According to r2SCAN+D3(BJ)-ATM, Sn_Al in ordered In0.5Al0.5P0.5As0.5 (I212121) (1 out of 8) has a theoretical largest spacing between adjacent energy levels near the Fermi level of 1.392 eV and a theoretical energy gap between occupied and unoccupied states of 0.000 eV.
According to HSE06, neutral P_Ir in IrPTe (P213) (24-atom supercell) has a theoretical largest spacing between adjacent energy levels near the Fermi level of 0.536 eV and a theoretical energy gap between occupied and unoccupied states of 0.269 eV.
According to PBEsol, K_Cs in SnCs2F6 (Fm-3m) (K doping level: 12.5%) has a theoretical largest spacing between adjacent energy levels near the Fermi level of 5.742 eV and a theoretical energy gap between occupied and unoccupied states of 5.742 eV.
At the HSE06 level, Ga_Ge (3-fold site) in GeC (P-6m2) (1 out of 16) shows a theoretical largest spacing between adjacent energy levels near the Fermi level of 1.231 eV and a theoretical energy gap between occupied and unoccupied states of 0.000 eV.
According to r2SCAN, a two-dimensional crystal of Sc2S3 has a theoretical largest spacing between adjacent energy levels near the Fermi level of 2.401 eV and a theoretical energy gap between occupied and unoccupied states of 2.401 eV.
At the PBEsol level, Zn_In in InScFr2Br6 (Fm-3m) (1 out of 4) (remark: doubtful: the moment doesn't fit the electron count, so bands are partly filled on this k-mesh) shows a theoretical largest spacing between adjacent energy levels near the Fermi level of 0.614 eV and a theoretical energy gap between occupied and unoccupied states of 0.000 eV.
At the DD-RSH-CAM level, neutral Va_O (site 3 of 3) in ordered Hf0.75Zr0.25O2 (C2/m) (36-atom supercell) shows a theoretical largest spacing between adjacent energy levels near the Fermi level of 3.622 eV and a theoretical energy gap between occupied and unoccupied states of 2.834 eV.
According to HSE06, Si_Sb (site 2 of 4) in ordered Ga0.4Al0.6As0.2Sb0.8 (P1) (1 out of 12) has a theoretical largest spacing between adjacent energy levels near the Fermi level of 1.111 eV and a theoretical energy gap between occupied and unoccupied states of 0.000 eV.
According to r2SCAN, Br_S (site 2 of 6) in KP2BiS6 (P21) (1 out of 24) (remark: doubtful) has a theoretical largest spacing between adjacent energy levels near the Fermi level of 1.155 eV. Experiment gives undoped KP2BiS6 (P21) a band gap of 2.3 eV (powder, 295 K, UV-vis diffuse reflectance).
According to HSE06+D3(BJ), neutral Va_Se (site 2 of 3) in Sb6S2Se3Te4 (P1) (30-atom supercell) has a theoretical largest spacing between adjacent energy levels near the Fermi level of 0.550 eV and a theoretical energy gap between occupied and unoccupied states of 0.550 eV.
At the PBE0-1/3 level, S substituting for Se in NaGdSe2 (R-3m) (25% S) shows a theoretical largest spacing between adjacent energy levels near the Fermi level of 3.522 eV, a theoretical energy gap between occupied and unoccupied states of 3.522 eV, a total magnetic moment per cell of 14 μB and a largest on-site spin moment of 7.037 μB.
According to HSE06, neutral Va_Li (site 1 of 2) in GaLi3Cs2O4 (Ibam) (40-atom supercell) has a theoretical largest spacing between adjacent energy levels near the Fermi level of 5.045 eV, a theoretical energy gap between occupied and unoccupied states of 0.052 eV, a total magnetic moment per cell of 1 μB and a largest on-site spin moment of 0.142 μB.
At the r2SCAN+D3(BJ) level, SnHf2SSe5 (P3m1) shows a theoretical largest spacing between adjacent energy levels near the Fermi level of 0.730 eV and a theoretical energy gap between occupied and unoccupied states of 0.730 eV.
According to HSE06, Cl_Te (4-fold site) in Sc4N2Te3 (Pnma) (1 out of 12) has a theoretical largest spacing between adjacent energy levels near the Fermi level of 1.526 eV, a theoretical energy gap between occupied and unoccupied states of 0.000 eV, a total magnetic moment per cell of 1 μB and a largest on-site spin moment of 0.169 μB.
According to HSE06, TiSiO4 (F-43m) has a theoretical largest spacing between adjacent energy levels near the Fermi level of 5.947 eV and a theoretical energy gap between occupied and unoccupied states of 5.947 eV.
According to vdW-DF2, Se_S (next to 3 Mg and 1 Zn) in ordered Mg0.4Zn0.6S (Imm2) (1 out of 15) has a theoretical largest spacing between adjacent energy levels near the Fermi level of 2.397 eV and a theoretical energy gap between occupied and unoccupied states of 2.397 eV.